{"compound": "K3W4O12", "space_group": "No. 229", "system": "+1% strain applied along the [001] axis", "method": "DFT (PBEsol)", "volume [Å³ per atom]": 12.4}
{"compound": "HfNb3N4", "space_group": "No. 25", "system": "biaxially strained by +0.75% in the (010) plane", "method": "PET-MAD-S 1.6 (machine-learned potential)", "volume [Å³ per atom]": 11.0}
{"compound": "Pb3ZrTi2O9", "space_group": "Pm", "method": "DFT (PBEsol)", "volume [Å³ per atom]": 13.2}
{"compound": "WS2 (tungsten disulfide)", "space_group": "No. 194", "system": "biaxially strained by +4.5% in the (0001) plane", "observed": "unstrained WS2 (P63/mmc): volume 17.68 Å³/atom (diffraction)", "method": "SevenNet-l3i5+D3(BJ) (machine-learned potential)", "volume [Å³ per atom]": 18.7}